DFT results

- AgOTeY (space group #160): r2SCAN average Fermi velocity 2.675 10⁵ m/s
- HfS$_4$W (space group #187): rev-vdW-DF2 V/N 19.8 Å^3/atom
- IrO$_8$Ru$_3$ (space group #10): GFN1-xTB (tight binding) isotropic shear modulus μ (Hill approximation) 70.33 GPa, Young's modulus (Voigt–Reuss–Hill average) 185.5 GPa
- Cl$_8$Li$_6$Ni (space group #225): MACE-MPA-0 (machine-learned potential) formation energy -1.67 eV per atom
- CdMgZn2Se4 (space group P-42m), +2.4% biaxial strain in the (110) plane: SCAN conduction-band effective mass 0.13 m_e
- MnFeCr4S8 (space group F-43m): SevenNet-0 (machine-learned potential) (remark: not the ground state) lowest ω$_{opt}$(Γ) (< 0 if imaginary) 91.99 cm^-1
- Au$_5$Sb (space group #155), biaxially strained by -1.6% in the (0001) plane: PET-OMat-S (machine-learned potential) V/N 19.0 Å^3/atom
- MoSe$_3$TeW (space group #156), biaxially strained by -3.6% in the (0001) plane: PET-OMAD-S+D3(BJ) (machine-learned potential) V/N 18.8 Å^3/atom
- WC-type MoN (space group P-6m2), -3% biaxial strain in the (10-10) plane: PBEsol lowest ω$_{opt}$(Γ) (< 0 if imaginary) 529.5 cm^-1
- Ag$_2$PbSe$_4$Sn (space group #82), under +1.12% shear between [110] and [001]: PBE+D3(BJ) (remark: doubtful) harmonic average of the effective mass of holes over crystal directions 0.730 m_e
- ZnSnO$_3$ (zinc metastannate) (space group #12): r2SCAN+rVV10 theoretical E$_g$ (direct) 1.206 eV; vs experimental value: ZnSnO3 (R-3): band gap = 3.7 eV (powder, optical absorption)
- O$_4$TiV (space group #65): PBEsol average DOS within approximately ±0.2 eV of the Fermi level 0.464 states/eV per atom, spin polarisation in the vicinity of the Fermi level 97.34 %, highest spin moment of any atom 0.917 Bohr magnetons